Task: estimate the HSE06 result for AsCdInS (Pmn21) (temperature: 300).
Answer: phonon thermal conductivity along c at room temperature from Boltzmann transport calculations with the HSE06 hybrid functional 12.61 W m⁻¹ K⁻¹

Q: What does HSE06 give for HoFeO3 (Pnma) (remark: 4f levels left out)?
A: The computed min. direct gap is 3.64 eV and the computed fundamental gap including spin–orbit effects is 3.63 eV.
Measurements on HoFeO3 (Pnma) find an optical gap of 2.07 eV (taking the gap as direct, at room temperature, from a Tauc plot of absorbance, on a polycrystal).

Q: What does HISS give for Hg4MgTe5 (I-4)?
A: The computed bandgap energy Eg from HISS is 0.86 eV and the offset of the lowest direct gap above the band gap calculated with HISS is 0.00 eV.

Task: estimate the HSE06 result for As2CuGa3Se2 (P-4m2).
Answer: lattice thermal conductivity (LTC) along the highest-LTC direction, HSE06-BTE, 300 K 11.48 W m⁻¹ K⁻¹

Task: estimate the r²SCAN result for GeLi2S4Sn (I-42m).
Answer: interband spacing to the next-higher band at the electron band edge 0.68 eV, minimum VB1–VB2 splitting over states near the VBM 0.29 eV, smallest principal effective mass of holes 0.66 m_0, maximum eigenvalue of the hole effective-mass tensor 0.73 m_0, splitting between the spin-up and spin-down valence band maxima 0.00 eV and energy separation between the highest and second-highest valence bands at the VBM k-point 0.50 eV

Task: estimate the r²SCAN result for Hf4Se (P2/c).
Answer: ρ 11.66 g/cm3, energy relative to the most stable decomposition products 174 meV atom⁻¹, cohesive energy 5.98 eV/atom and DOS at the Fermi level 0.58 per eV per atom

Task: estimate the HSE06 result for KLiO2Zn (C2/m).
Answer: computed min. direct gap 3.90 eV, ρ 3.70 g/cm3 and energy relative to the most stable decomposition products -23 meV atom⁻¹

Q: What does HSE06 give for Ruddlesden-Popper F7K3Mn2?
A: The magnetic moment per atom is 0.00 μ_B/atom.

Task: estimate the HSE06 with independent particles result for AuInSe2 (I-42m).
Answer: ion-clamped IPA dielectric constant computed on HSE06 bands 6.80 and α at 248 nm based on the HSE06 electronic structure 97.22 per μm

Q: What does r2SCAN+U give for zircon-type O4ScV (I41/amd)?
A: The magnetic moment per atom is 0.00 μ_B/atom.

Task: estimate the r²SCAN result for CaSTeZn (P3m1).
Answer: formation energy from the elements -1.35 eV/atom

Q: What does r²SCAN give for a (102)-oriented surface of AlCu2Si2 (P4/nmm)?
A: The workfunction is 4.62 eV.

Q: What does GGA-PBEsol give for B20 RhSi?
A: The mean atomic volume is 12.8 Å³ per atom.
In experiments on RhSi (P21/c), the volume is 13.04 Å³/atom (diffraction).

Task: estimate the r²SCAN result for corundum-type Mg4O9Ta2.
Answer: formation energy from the elements -3.10 eV/atom

Q: What does r2SCAN+U give for Cs2LiMnO4 (Cmc21)?
A: The computed Eg is 2.26 eV.

Task: estimate the r²SCAN result for the (20-21) surface of La2Zn3Al6 (P-62m).
Answer: surface energy σ 1.27 J/m²

Q: What does r²SCAN give for CaCoLaNbO6 (Pc)?
A: The magnetic moment per atom is 0.00 μ_B/atom.

Task: estimate the HSE06 result for O9P2Sn2 (C2/m).
Answer: phonon thermal conductivity along a at room temperature from the BTE with HSE06 force constants 2.66 W m⁻¹ K⁻¹, κph,b (300 K, HSE06 BTE) 5.18 W m⁻¹ K⁻¹, phonon thermal conductivity along c at room temperature from Boltzmann transport calculations with the HSE06 hybrid functional 2.23 W m⁻¹ K⁻¹, HSE06 BTE mean free path Λ50 at 50% thermal conductivity accumulation at room temperature 17.7 nm, mean phonon thermal conductivity κph at room temperature for isotopically pure material (Boltzmann transport, HSE06) 3.39 W m⁻¹ K⁻¹ and proportion of heat-carrying phonon scattering due to 4-phonon interactions at room temperature (Peierls-Boltzmann equation, HSE06 hybrid functional) 32.1 %

Task: estimate the GGA-PBEsol result for Fe3GeTa2 (P63/mmc).
Answer: phonon-limited current spin polarization P, maximized over direction 0.00 %, absolute value of the average spin polarisation of the phonon-limited current 0.00 % and phonon-limited electrical resistivity at room temperature in the lowest-resistivity direction 138.84 uOhm cm

Q: What does DD-r2SCANH with spin-orbit coupling give for Ba2Lu2O5 (Ima2)?
A: The computed Eg is 4.78 eV.

Q: What does r2SCAN+rVV10 give for Ga2InSb3 (Cc)?
A: The ρ is 5.65 g/cm3, the energy relative to the most stable decomposition products is 7 meV atom⁻¹ and the cohesive energy is 3.05 eV/atom.

Q: What does Meep, on r2SCAN with the gap of HSE06 give for SrCuO2 (Cmcm)?
A: The wire-grid extinction ratio (ER) at λ = 248 nm is 8.4 dB and the pass-axis transmittance of the wire grid at 248 nm is 46 %.

Q: What does r2SCAN+rVV10 give for chalcopyrite Sb2SnZn?
A: The formation energy from the elements is -0.08 eV/atom.

Task: estimate the r²SCAN result for CaDy4Zn5 (P4/mmm).
Answer: G-modulus 34 GPa and Young modulus 86 GPa